First-principles data

Crystal, Symmetry, System, Method, Remark, Result, experiment
AuCu2In, P3m1, -, rVV10, -, density of states within about 0.2 eV of the Fermi energy 0.316 states/eV per atom, -
fluorite-type LaH2, Fm-3m, at 2.5 GPa, LDA, -, cell volume per atom 13.8 Å3/atom, LaH2 (Fm-3m) at ambient pressure: volume = 15.09 Å³/atom (diffraction)
rock-salt CaTe, Fm-3m, -, LDA, -, cell volume per atom 30.1 Å3/atom, volume = 31.93 Å³/atom (diffraction)
KLi3, Fm-3m, -, PBEsol, -, density of states within about 0.4 eV of the Fermi energy 0.584 states/eV per atom; G_VRH 0.97 GPa; aggregate Young's modulus Y (VRH) 2.80 GPa; highest zone-center phonon frequency of the computed cell 205.2 cm^-1; ν_H 0.447, -
zinc-blende GaP, F-43m, at 1.5 GPa, PBE0@PBE, -, calculated smallest direct gap 3.646 eV, "GaP (zincblende, F-43m) at ambient pressure: smallest direct gap = 2.8 eV (0 K)"
InAl, Fd-3m, -, LDA, -, calculated energy gap 0.00 eV, -
GaBP2, R3m, [0001]–[1-100] shear strain: +3.6%, PBEsol, -, G_VRH 77.84 GPa; aggregate Young's modulus Y (VRH) 189.2 GPa; ΔE vs. the undeformed cell 4.521 meV per atom; shearing stress 2.545 GPa; ν_H 0.215; aggregate compressional wave velocity V_P 7.524 km/s, -
Sc2InN3, I4/mmm, "biaxial ε_∥ = +1.5%, (001) plane", PBE0, -, calculated smallest direct gap 2.364 eV, -
KZnSb, P-6m2, "biaxial ε_∥ = +3%, (0001) plane", PBE0, -, calculated energy gap 1.64 eV, -
A15 Mo3Os, -, -, WC, -, cell volume per atom 15.2 Å3/atom, volume = 15.33 Å³/atom (diffraction)
AlBN2, Cm, -, PBE, -, hole effective mass (harmonic mean over directions) 0.825 mₑ; mixing energy relative to AlN and BN in the P63mc structure 333.0 meV per atom, -
RuRh, R-3m, -, PET-OMAD-S (machine-learned potential), -, cell volume per atom 13.4 Å3/atom, -
AlB2N2P, P3m1, "biaxial ε_∥ = +1.5%, (0001) plane", PBEsol, without LO-TO splitting, top zone-centre optical mode 1039 cm^-1, -
InAlPAs, Pmm2, "biaxial ε_∥ = -0.5%, (001) plane", PBEsol, -, lattice parameter a 4.045 angstrom; unit cell dimension b 4.071 angstrom; lattice parameter c 5.800 angstrom; ρ 4.306 g/cc; average distance from each atom to its closest neighbor 2.446 angstrom; shortest Al–neighbor distance in the first coordination shell 2.395 angstrom, -
InGaN2, P3m1, "biaxial ε_∥ = -1.2%, (0001) plane", PBEsol, -, CBM effective mass 0.05 mₑ, -
KCl, -, at a pressure of 8 GPa, LDA, -, CBM effective mass 0.54 mₑ, "KCl (Fm-3m) at ambient pressure: electron mass = 0.922 m_e (polaron mass, low temperature, cyclotron resonance)"